Computed values

Formula & Space group & System & measured & Method & Remark & Result \\
\hline
HfWO5 & I4mm & - & - & DFT (PBE) & - & a 5.330 Å; c lattice constant 9.693 Å; theoretical density 5.335 g/cc; average nearest-neighbor distance 1.876 Å \\
InB4Ge & Pmmm & - & - & DFT (PBE) & - & average volume per atom 11.2 A^3/atom \\
Ca2ZnO2Cl2 & I4/mmm & at 10 GPa & - & r2SCAN meta-GGA & - & electron effective mass m* 0.55 m₀ \\
MgGeZnO3 & P3m1 & - & - & MACE-MPA-0 (machine-learned potential) & - & single-crystal elastic constant C11 88.60 GPa; single-crystal elastic constant C12 127.1 GPa; single-crystal elastic constant C13 47.27 GPa; single-crystal elastic constant C33 148.8 GPa; single-crystal elastic constant C44 -47.78 GPa \\
GeSi11 & Cm & - & - & DFT-LDA & doubtful: it includes the strain energy of another functional's geometry & ΔE_f 0.02 eV per atom \\
ordered TiSi0.5Ge0.5 & Pmma & +2% biaxial strain in the (010) plane & - & r2SCAN meta-GGA & - & calculated E_g 0.00 eV \\
ordered HgSe0.4Te0.6 & I-4m2 & - & - & DFT-LDA & - & ΔE_f -0.12 eV per atom \\
WMo2VS8 & Imm2 & +0.75% shear strain between [001] and [010] & - & r2SCAN meta-GGA & - & mean density of states in a window of roughly ±0.4 eV centred on E_F 0.216 states/eV per atom \\
Sr2HfNbO6 & P4/mmm & - & - & DFT (PBEsol) & - & bulk modulus 179 GPa \\
PtSe2 & - & two-dimensional (2D) nanosheet, +1.5% biaxial strain in its plane & - & GFN1-xTB (tight binding) & without LO-TO splitting & ω_max(Γ) 215 cm-1 \\
Fe3Ni4Hg & Pmmm & +0.8% biaxial strain in the (001) plane & - & vdW-DF-cx & - & magnetic moment 1.29 μB per atom \\
LiC & Immm & +4.5% biaxial strain in the (001) plane & unstrained LiC (Immm): volume 11.99 Å³/atom (diffraction) & SCAN & - & average volume per atom 12.5 A^3/atom \\
Zr3Ni2Si3 & Cmcm & - & - & DFT (PBE) & - & largest atomic spin magnetic moment 0.000 μB \\
PdNi6Al & P4/mmm & - & - & revTPSS & - & mean density of states in a window of roughly ±0.2 eV centred on E_F 1.161 states/eV per atom; degree of spin polarisation around E_F -58.45 %; largest atomic spin magnetic moment 0.502 μB \\
Sb2Se2Te & - & two-dimensional (2D) nanosheet, -1.5% biaxial strain in its plane & - & DFT-LDA & doubtful & ionisation energy 5.37 eV \\
HgCdSeTe & R3m & on the lattice of HgZnSeTe & - & LAK & - & calculated E_g 0.20 eV \\